DFT results

PET-OMat-S (machine-learned potential) gives Mg7Se5Te2 (R3m) (+2% uniaxial strain along [11-20]) a volume of 29.2 Å³/atom.
PET-OMat-S (machine-learned potential) predicts that MnCo₄Pd (P3m1) has a formation energy of 0.07 eV/atom.
optPBE-vdW predicts that Zr₄WMn₅ (P4/mmm) (remark: doubtful: it includes the strain energy of another functional's geometry) has a formation energy of -0.07 eV/atom.
PBEsol+U predicts that Nb₂MoO₈ (Cmm2) (constrained to the V₂MoO₈ lattice) (remark: doubtful) has a hole mass (harmonic mean over directions) of 2.078 m_e.
MACE-MPA-0 (machine-learned potential) gives Co₂NiAg₃ (P3m1) (+1% (0001) biaxial strain) an energy relative to the unstrained cell of 2.414 meV/atom and a mean in-plane stress, positive in tension of 2.551 GPa.
MACE-MPA-0 (machine-learned potential) predicts that Ag₂TlO₄ (I4₁/a) has an elastic constant C44 of 27.32 GPa, a Poisson's ratio (Hill average) of 0.360, a longitudinal speed of sound in a polycrystal of 3.978 km/s, a transverse speed of sound in a polycrystal of 1.859 km/s and an elastic Debye temperature of 262.6 K.
vdW-DF-cx predicts that RbHg₂AlTe₄ (I222) (remark: doubtful: it includes the strain energy of another functional's geometry) has a formation energy of -0.44 eV/atom.
When unstrained Ba2WO5 (Pnma) is measured, the band gap is 3.9 eV (powder, UV-vis diffuse reflectance). r²SCAN predicts that Ba2WO5 (Pnma) (+2.25% shear strain between [001] and [100]) has a calculated smallest direct gap of 3.248 eV.
GGA-PBEsol predicts that r-TiAl₂ (at 15 gigapascals) has a density of states within about 0.4 eV of the Fermi level of 0.402 states/eV per atom.
r2SCAN+rVV10 gives ZrTi3O8 (Pm) (+2.4% uniaxial strain along [010], other dimensions held) (remark: doubtful) an electron effective mass of 3.95 m_e.
r²SCAN predicts that TiMoAlC (P-3m1) has a calculated band gap of 0.00 eV.
Measurements on CuInSe2 (I-42d) find a volume of 24.26 Å³/atom (diffraction). PET-OMat-S (machine-learned potential) gives copper indium selenide (R-3m) a volume of 20.7 Å³/atom.
HSE gives Sr₄TiCoO₈ (Cmmm) a calculated band gap of 2.15 eV.
HSE gives SrCaTi₂O₆ (Pmn2₁) (constrained to the SrCaZr₂O₆ lattice) a calculated smallest direct gap of 4.129 eV.
r²SCAN predicts that HfRhAgSn (F-43m) has a volume of 17.9 Å³/atom.
GGA-PBEsol predicts that HfGe3 (Cmcm) has a formation energy of -0.36 eV/atom.